DFT results

* monoclinic Y2OS2 (001) (P21/c, #14), film 13.4 angstroms in thickness: PBEsol electron affinity 3.6 eV
* tetragonal TaN (I41md, #109): PBEsol average volume per atom 11 Å³/atom [measured: TaN (P6/mmm): volume = 11.31 Å³/atom (diffraction)]
* AgBaSi, slab cut parallel to the (11-20) plane, about 11 Å thick, orientation given in the ordered crystal's axes, with copper in place of the outermost silver: r²SCAN workfunction 3.0 eV
* rhombohedral Sc4S (10-11) (R-3m, #166), film 5.8 angstroms in thickness: PET-MAD-S 1.6 (machine-learned potential) (remark: doubtful: the cells may differ in a second way, such as a distortion that only some of them made, so their differences needn't come from the stated change) surface energy σ 1.0 J/m²
* Ti2MnTe6 (C2/m): HSE06 net magnetic moment μ 0.4 Bohr magnetons per atom
* Y5IrZn4 (P4/mmm), (110) surface, 7.4 Å film: HSE06 workfunction 3.6 eV
* Sr2Sn3O8 (C2/m), (110) surface, 5.6 Å film: HISS calculated electronic band gap 4.4 eV
* monoclinic Cu3Au8 (C2/m, #12), neutral V(Au) (site 4 of 4), 33-atom host supercell, Cu-rich regime: vdW-DF3-opt1 (remark: doubtful: it includes the strain energy of another functional's geometry) E_f 0.9 eV
* InRhCu10 (Cm): WC (remark: doubtful: it includes the strain energy of another functional's geometry) energy of mixing ΔE_mix (reference states: RhCu5 and InCu5, both in space group Amm2) -45.53 meV/atom
* monoclinic AlGa5As5Sb (Cm, #8), Bi(Sb), substituted fraction x = 1/4: HSE06 (remark: doubtful: it includes the strain energy of another functional's geometry) substitution energy 0.6 eV
* Ta3WC3 (R3m), (11-20) surface, 4.6 Å film: PBEsol density of states N(E) averaged over approximately EF ± 0.2 eV 0.544 states/eV per atom
* orthorhombic PdNb2 (100) (Fmmm, #69), film 3.6 angstroms in thickness: HSE06 calculated electronic band gap 0.0 eV